Computed values

GeZr$_{3}$O$_{8}$ in No. 25
functional: LDA
energy of formation: -3.32 eV/atom

Ti$_{3}$AlB$_{2}$ in No. 194
functional: PET-MAD-S 1.6 (machine-learned potential)
bulk modulus: 117 GPa

fluorite-type CoSi2 in Fm-3m, +1.6% biaxial strain in the (001) plane
functional: WC
density of states within about 0.2 eV of the Fermi level: 0.347 states/eV per atom
mean Fermi velocity: 7.349 10⁵ m/s

PbSnO$_{2}$ in No. 99
functional: PBE
calculated smallest direct gap: 1.834 eV

ScAlTe$_{3}$ in No. 156
functional: PBE+D3(BJ)
remark: without LO-TO splitting
top optical phonon: 307 cm-1

NaBa$_{6}$Sc in No. 187
functional: PBE
volume: 53.1 Å³/atom

HfTiSi$_{2}$ in No. 26, +1.5% biaxial strain in the (001) plane
functional: PBE
density of states within about 0.2 eV of the Fermi level: 0.285 states/eV per atom
energy relative to the unstrained cell: 5.820 meV/atom
mean in-plane stress, positive in tension: 3.884 GPa

Ru$_{5}$Ir in No. 155, -3% uniaxial strain along [11-20]
functional: rSCAN
calculated band gap: 0.00 eV

Pb3ZrTi2O9 in Pmm2
functional: PBEsol0
calculated smallest direct gap: 4.323 eV

K$_{4}$P$_{3}$I$_{3}$ in No. 8
functional: rev-vdW-DF2
mean electron mass: 1.03 m_e

cubic potassium niobium oxide, -0.8% uniaxial strain along [111]
functional: PBE
remark: doubtful
hole mass (harmonic mean over directions): 1.516 m_e

Sn$_{3}$Ge$_{5}$Se$_{7}$Te in No. 6, +1.8% shear strain between [100] and [010]
functional: HSE06@PBE
remark: doubtful: the k-points may have missed a band edge, or a crossing of bands
calculated band gap: 1.00 eV

KLaTi$_{2}$O$_{6}$ in No. 38
functional: LDA
volume: 11.5 Å³/atom

V2O5 in I4/mmm
functional: PBEsol
volume: 15.1 Å³/atom
observed: V2O5 (Pmmn): volume 12.80 Å³/atom (292 K, diffraction)

PbSnSe$_{3}$ in No. 160
functional: TPSS
calculated band gap: 0.00 eV

NbSiC$_{2}$ in No. 186
functional: SevenNet-l3i5 (machine-learned potential)
shear modulus (Hill average): 59.41 GPa
Young's modulus (Hill average): 160.5 GPa
elastic constant C11: 292.0 GPa
elastic constant C12: 117.6 GPa
elastic constant C13: 122.3 GPa
elastic constant C33: 301.6 GPa

NiAs-type nickel(II) telluride in No. 194, -1% uniaxial strain along [0001]
functional: PBEsol
mean transverse strain: 0.290 %

TlI-type tin(II) sulfide, -1.6% uniaxial strain along [001]
functional: rev-vdW-DF2
lattice constant a: 4.118 Å
lattice constant b: 11.54 Å
lattice constant c: 4.036 Å
density: 5.222 g/cm³
mean distance to the nearest neighbour: 2.607 Å
shortest distance from S to its first shell of neighbours: 2.607 Å
observed: unstrained SnS (Pnma): density 5.08 g/cm³ (288 to 298 K)

TiPtS$_{2}$Se$_{2}$, 2D slab, on the lattice of SnPtS2Se2
functional: PBEsol
calculated smallest direct gap: 0.737 eV

TaVCN in No. 156
functional: SevenNet-0 (machine-learned potential)
elastic constant C11: 390.1 GPa
elastic constant C12: 244.1 GPa
elastic constant C13: 193.2 GPa
elastic constant C33: 532.1 GPa
elastic constant C44: -47.19 GPa

HfF$_{2}$I$_{2}$ in No. 65, +0.8% uniaxial strain along [100]
functional: PBE+D3(BJ)
longest distance from F to its first shell of neighbours: 2.087 Å
mean transverse strain: -0.069 %

Ta2VC3 in Immm, -1.5% biaxial strain in the (100) plane
functional: PET-OMat-S (machine-learned potential)
energy relative to the unstrained cell: 9.047 meV/atom
mean in-plane stress, positive in tension: -9.326 GPa

Li$_{2}$Al$_{2}$SiGe$_{3}$O$_{12}$ in No. 1
functional: rigid-ion Morse (force field)
volume: 10.6 Å³/atom

TiSn$_{3}$O$_{8}$ in No. 71
functional: PBE
calculated smallest direct gap: 1.723 eV

ScGaAl$_{2}$As$_{4}$ in No. 139
functional: PBEsol
energy of formation: -0.38 eV/atom

RuCo2Si6 in Immm, at 7.5 GPa
functional: PBEsol
density of states within about 0.2 eV of the Fermi level: 0.421 states/eV per atom

GaSc$_{3}$O$_{6}$ in No. 148, at 3 GPa
functional: PBE
remark: without LO-TO splitting
top optical phonon: 644 cm-1

HgZnS$_{2}$ in No. 156, -1.6% biaxial strain in the (0001) plane
functional: Stillinger-Weber (force field)
volume: 22.0 Å³/atom

SnSiO$_{4}$ in No. 51, at 3 GPa
functional: HSE06@PBE
calculated smallest direct gap: 4.420 eV

ditungsten boride (W$_{2}$B) in No. 140, -3% biaxial strain in the (001) plane
functional: PBE
lattice constant a: 5.415 Å
lattice constant c: 4.934 Å
density: 17.38 g/cm³
mean distance to the nearest neighbour: 2.356 Å
shortest distance from B to its first shell of neighbours: 2.356 Å
longest distance from B to its first shell of neighbours: 2.467 Å
observed: unstrained W2B (CuAl2 type (C16), I4/mcm): a = 5.56, c = 4.74 Å; unstrained W2B (I4/mcm): density 17.13 g/cm³ (X-ray density)

MoVS$_{2}$Se$_{2}$ in No. 187
functional: rev-vdW-DF2
volume: 18.9 Å³/atom

Pt$_{2}$Ni$_{2}$GeSi$_{3}$ in No. 6
functional: optB88-vdW
remark: doubtful: it includes the strain energy of another functional's geometry
energy of formation: -0.41 eV/atom